Simulation summary

Ge6S3Se2Te in C2/m was studied in DFT-LDA (remark: doubtful: it includes the strain energy of another functional's geometry), where its E<sub>form</sub> equals -0.21 eV per atom.

Within PET-OMAD-S (machine-learned potential), Zn<sub>3</sub>Se<sub>2</sub>Te in P3m1, trigonal is found to have a wavenumber of the lowest-lying optical phonon at the Brillouin zone centre (negative if imaginary) of 27.43 cm^-1.

Within r2SCAN meta-GGA, Rb<sub>2</sub>TeBr<sub>4</sub>I<sub>2</sub> in I4/m, tetragonal is found to have a cell length a of 7.789 Å, a c-axis lattice parameter of 11.60 Å, a density of 4.116 g cm⁻³ and a mean nearest-neighbour (NN) spacing of 2.978 Å.

Within PBEsol+SOC, Ta3Ti2CN4 in P-6m2 (on the lattice of Ta3V2CN4) is found to have a magnetic moment per atom of 0.04 μ_B/atom.

Within MACE-MPA-0 (machine-learned potential), SrScInSnO<sub>6</sub> in R3, rhombohedral is found to have an E<sub>form</sub> of -2.49 eV per atom.

Within GGA-PBEsol, Mg<sub>2</sub>Sc<sub>2</sub>Ag<sub>3</sub>Zn in P-4m2, tetragonal is found to have a density of states within about 0.2 eV of the Fermi energy of 0.624 states/eV per atom, a Hill shear modulus of 34.69 GPa, an isotropic Young's modulus in the Voigt–Reuss–Hill (VRH) scheme of 91.08 GPa, an elastic constant C<sub>11</sub> of 141.9 GPa, an elastic constant C<sub>12</sub> of 31.08 GPa and an elastic constant C<sub>13</sub> of 69.74 GPa.

HfZrVN<sub>3</sub> in P6<sub>3</sub>mc, hexagonal was studied in PET-OMat-S (machine-learned potential) (remark: without LO-TO splitting), where its maximum zone-center phonon frequency (no LO-TO splitting) equals 665 cm^-1.

ordered Ba<sub>0.8</sub>Ca<sub>0.2</sub>Se in I4/mmm, tetragonal was studied in PET-OMat-S+D3(BJ) (machine-learned potential), where its K<sub>0</sub> equals 40 GPa.

Within PET-OMAD-S (machine-learned potential), MgV<sub>4</sub>GaC<sub>2</sub> in P-6m2, hexagonal is found to have a K<sub>0</sub> of 138 GPa.

TiV4W in F-43m was studied in DFT-LDA (remark: without LO-TO splitting), where its maximum zone-center phonon frequency (no LO-TO splitting) equals 418 cm^-1.

B<sub>2</sub>AsSb in R3m, rhombohedral (+3% uniaxial strain along [1-100], other dimensions held) was studied in r2SCAN meta-GGA, where its strain energy per atom equals 11.18 meV/atom and its uniaxial tensile stress (negative in compression) equals 7.327 GPa.

Y2AuGe in Amm2 was studied in HSE06 hybrid DFT, where its calculated E<sub>g</sub> equals 0.00 eV.

β-MoNi<sub>4</sub> was studied in PET-OMat-S (machine-learned potential), where its mean atomic volume equals 11.6 A^3/atom. Experiment gives it a volume of 11.66 Å³/atom (diffraction).

ordered Ba<sub>0.8</sub>Ca<sub>0.2</sub>Te in R-3m, rhombohedral was studied in optB88-vdW, where its hole conductivity effective mass (directional harmonic mean) equals 0.336 m0, its Hill shear modulus equals 20.35 GPa, its isotropic Young's modulus in the Voigt–Reuss–Hill (VRH) scheme equals 51.02 GPa, its elastic constant C<sub>11</sub> equals 59.04 GPa and its elastic constant C<sub>12</sub> equals 18.46 GPa.

Within PET-OMat-S (machine-learned potential), Co<sub>2</sub>N in Pnnm, orthorhombic (+5.4% shear strain between [010] and [100]) is found to have a wavenumber of the lowest-lying optical phonon at the Brillouin zone centre (negative if imaginary) of 114.7 cm^-1.

Within HSE06 hybrid DFT, Sc<sub>4</sub>SnO<sub>2</sub>Se in P-6m2, hexagonal is found to have an E<sub>form</sub> of -1.98 eV per atom.

Within GGA-PBEsol, LiLuPdSn in F-43m, cubic (on the lattice of LiLuNiSn) is found to have a calculated E<sub>g</sub> (direct) of 1.129 eV.

Fr<sub>2</sub>KBiH<sub>2</sub>F<sub>4</sub> in I4/mmm, tetragonal was studied in HSE06 hybrid DFT, where its average electron effective mass equals 0.71 m0.

Within rVV10, Y<sub>2</sub>Cl<sub>2</sub>I<sub>3</sub>Br in P1, triclinic is found to have a wavenumber of the lowest-lying optical phonon at the Brillouin zone centre (negative if imaginary) of 36.74 cm^-1.

Within GGA-PBEsol, epsilon1-Cu<sub>3</sub>Ge (-0.75% biaxial strain in the (001) plane) is found to have a calculated E<sub>g</sub> of 0.00 eV.

Ra<sub>2</sub>SeF<sub>2</sub> in I4/mmm, tetragonal was studied in GGA-PBEsol, where its static dielectric constant equals 12.9.

Within mBEEF, ordered Mg<sub>0.2</sub>Hg<sub>0.8</sub>S in R3m, rhombohedral is found to have a calculated E<sub>g</sub> (direct) of 0.343 eV.

Within mBJ, MgLaAgP<sub>2</sub> in P3m1, trigonal is found to have a hole conductivity effective mass (directional harmonic mean) of 0.535 m0.

Within HSE06 hybrid DFT, ordered Sc<sub>0.75</sub>In<sub>0.25</sub>N in Pm-3m, cubic (at 1.5 GPa) is found to have a calculated E<sub>g</sub> of 1.42 eV.